Simulation summary

| Compound | Symmetry | Case | Functional | Computed Eg [eV] | expt. |
|---|---|---|---|---|---|
| TiHf3N4 | Cmmm | - | HSE06 | 0.00 | - |
| Hf3Sr3Sb2P4 | P-1 | - | HSE06 | 0.00 | - |
| LiPt5 | P4/mmm | - | HSE06 | 0.00 | - |
| HfSn2Se5Te | Cm | on the lattice of HfPt2Se5Te | HSE06 | 0.29 | - |
| lithium zinc arsenide | R-3m | - | LDA | 0.65 | LiZnAs (F-43m): band gap 1.51 eV (300 K, optical absorption edge) |
| GaAlN2 | P4/mmm | - | HSE06 | 2.55 | - |
| Ni2PtPd | P4/mmm | - | SCAN | 0.00 | - |
| Ba2CaPb3S6 | C2/m | - | B1WC | 2.47 | - |
| OsRbCsO2F4 | Cm | -3% (001) biaxial strain | HSE06 | 3.15 | - |
| BaSrSbF | P4/nmm | on the lattice of BaSrBiF | GGA-PBEsol | 0.88 | - |
| RuW | P-1 | - | HSE06 | 0.00 | RuW (phase not stated): band gap 0 eV (a metal, no gap) |
| Zn2CaBaGe2 | P-3m1 | - | M06-SX | 0.00 | - |
| ZnHg4Se2Te3 | Imm2 | [001], [010] shear strain component = +3% | GGA-PBEsol | 0.00 | - |
| InAl2Sb3 | I-4m2 | - | DD-r2SCANH | 1.51 | - |
| KSeO2H | P21/m | - | GGA-PBEsol | 2.49 | - |
| NaZnSeH | R-3m | -1.5% biaxial strain in the (11-20) plane | HSE06 | 3.30 | - |
| RuO4 | I-42m | at 6 GPa | DSH | 4.55 | - |
| Zn3Ni3Ge | R-3m | - | HISS | 0.00 | - |
| LuFCl2 | C2/c | - | HSE06 | 6.45 | - |
| CaZrF6 | C2/m | on the lattice of CaTiF6 | HSE06 | 9.46 | - |
| yttrium oxyselenide | P-3m1 | +3.6% biaxial strain in (0001), no Poisson relaxation | LDA (VWN) | 2.05 | - |
| magnesium sulphide | P42/mnm | +2% biaxial strain in (110), no Poisson relaxation | HSE06 | 4.23 | - |
| ZnHg3CdSe5 | Imm2 | under an applied pressure of 4 GPa | B3PW91 | 0.90 | - |
| InAlS2 | C2 | - | GGA-PBEsol | 1.32 | - |